{"formula": "Mn-Pt-Ni compound MnPt2Ni9", "sg": "P-3m1, #164", "xc": "r²SCAN", "net magnetic moment [μB per atom]": 0.9}
{"formula": "Zn3InAlO6 (zinc indium aluminum oxide)", "sg": "R3m, #160", "xc": "r²SCAN", "formation energy [eV per atom]": -2.1}
{"formula": "Mg2AsI", "sg": "R3m, #160", "xc": "LDA", "mean electron effective mass [electron masses]": 0.14}
{"formula": "Na2GeO3", "sg": "Cmc2_1, #36", "case": "-1.5% biaxial strain in the (001) plane", "xc": "PET-OMat-S (machine-learned potential)", "volume [Å³ per atom]": 14, "experiment": "unstrained Na2GeO3 (Cmc21): volume = 13.78 Å³/atom (diffraction)"}
{"formula": "OsCoSb4 (osmium cobalt antimonide)", "sg": "P2/m, #10", "case": "-1% biaxial strain in the (001) plane", "xc": "LDA", "remark": "doubtful", "density of states within about 0.2 eV of the Fermi level [states/eV per atom]": 0.163}
{"formula": "antifluorite K2Te", "xc": "GGA-PBE", "lowest optical phonon at the zone centre (negative if imaginary) [cm⁻¹]": 99.05, "mean electronic relative permittivity": 3.477, "long-wavelength refractive index (mean over directions)": 1.865, "birefringence (extraordinary less ordinary index)": 0.000}
{"formula": "Ti3HfC2N2", "sg": "Pmm2, #25", "case": "+3% uniaxial strain along [010]", "xc": "GGA-PBEsol", "density of states within about 0.2 eV of the Fermi level [states/eV per atom]": 0.292, "energy relative to the unstrained cell [meV/atom]": 14.81, "uniaxial stress, positive in tension [GPa]": 14.91}
{"formula": "Ga3InN2As2", "sg": "Pm, #6", "case": "+1.5% biaxial strain in the (001) plane", "xc": "WC", "density of states within about 0.2 eV of the Fermi level [states/eV per atom]": 0.105, "energy relative to the unstrained cell [meV/atom]": 4.254, "mean in-plane stress, positive in tension [GPa]": 2.494}
{"formula": "C", "sg": "Cmcm, #63", "xc": "r²SCAN", "static dielectric constant": 6, "experiment": "C (diamond): static permittivity = 5.7 (polycrystal, 293 K, CVD, at 145 GHz)"}
{"formula": "PtS2 (platinum sulfide)", "case": "2D slab, +1% biaxial strain in its plane", "xc": "GGA-PBE", "calculated smallest direct gap [eV]": 1.826}
{"formula": "Pb2ZrTiO6 (lead zirconium titanium oxide)", "sg": "Amm2, #38", "xc": "MACE-MPA-0 (machine-learned potential)", "volume [Å³ per atom]": 14}
{"formula": "W2MoReSe8 (tungsten molybdenum rhenium selenide)", "sg": "P3m1, #156", "case": "at 6 GPa", "xc": "PBE+D3(BJ)", "net magnetic moment [μB per atom]": 0.0}